[HSEsol] CaAl2Te4 (I-4): theoretical minimum vertical gap between the valence and conduction bands = 3.12 eV, volumetric mass density = 4.39 g/cm^3, E_hull (compound itself excluded from the hull) = 57 meV atom⁻¹
[hybrid DFT (HSE06)] La2InTe4 (I-42d): theoretical band gap = 0.0 eV
[DFT (r2SCAN)] rhombohedral Ta₂Zn₃Al (R-3m): bulk modulus K = 169 GPa
[HSE06 with spin-orbit coupling] tetragonal ZnIn₂SnN₄ (P-42m): ΔE_g (smallest vertical gap minus band gap, HSE06 with SOC) = 0.00 eV, E_g(HSE06) − E_g(HSE06+SOC) = 0.00 eV
[DFT (PBE)] Pd6AlGe2 (P-62m): shear modulus = 33 GPa, E-modulus = 93 GPa
[DFT (r2SCAN)] rhombohedral Ba₂Mg₄Cd₁₃ (R3m): mean atomic volume = 24 Å³ per atom
[DFT (PBE)] orthorhombic HfPd (Cmcm): bulk modulus K = 147 GPa
[DFT (r2SCAN)] tetragonal Co₄Be₃P (P4/mmm): magnetization M = 0.0 μ_B/atom
[DFT (r2SCAN)] orthorhombic Pb₂SnS₄ (Pbam): magnetization M = 0.0 μ_B/atom
[r2SCAN+U] monoclinic NbSbO₄ (Cc): formation enthalpy = -2.4 eV/atom
[DFT (r2SCAN)] tetragonal Ti₄CdZn (P4/mmm), no spin: bulk modulus K = 106 GPa
[DFT (r2SCAN)] monoclinic BiBe₂F₇ (C2/m): mean atomic volume = 15 Å³ per atom
[DFT (r2SCAN)] LaBiSb4 (P21/m): bulk modulus K = 41 GPa
[r2SCAN+rVV10] monoclinic CsVTe₂ (C2/m): theoretical band gap = 0.1 eV
[r2SCAN+U] SrNiWO6 (P312): formation enthalpy = -2.0 eV/atom
[DFT (r2SCAN)] HgTl2Te (I4/mcm), no spin: volumetric mass density = 9.21 g/cm^3, cohesion energy = 1.94 eV/atom, electronic DOS g(E_F) = 0.032 per eV per atom
[DFT (r2SCAN)] KCuCl3 (Pnma): maximum on-site magnetic moment = 0.47 Bohr magnetons, spontaneous magnetization = 0.00 T, energy of the lowest non-ferromagnetic order relative to the ferromagnetic state = -62 meV per magnetic atom
[DFT (r2SCAN)] pyrite copper ditelluride: mean atomic volume = 24 Å³ per atom
[r2SCAN+rVV10] trigonal FeZrCl₆ (P-31c): mean atomic volume = 24 Å³ per atom [measured: volume 25.20 Å³/atom (diffraction)]
[DFT (r2SCAN)] orthorhombic YRhIn (Pnma): formation enthalpy = -0.8 eV/atom
[DFT (r2SCAN)] monoclinic KCuAsO₄ (Cc): volumetric mass density = 3.93 g/cm^3, E_hull (compound itself excluded from the hull) = -5 meV atom⁻¹, cohesion energy = 4.13 eV/atom
[DFT (r2SCAN)] hexagonal Sc₃RhPt₂Al₃ (P-62m): formation enthalpy = -1.1 eV/atom
[r2SCAN+rVV10] monoclinic HfTeSe₂ (P2₁/m): formation enthalpy = -1.1 eV/atom
[DFT (r2SCAN)] orthorhombic HfNbPt₂ (Amm2): magnetization M = 0.2 μ_B/atom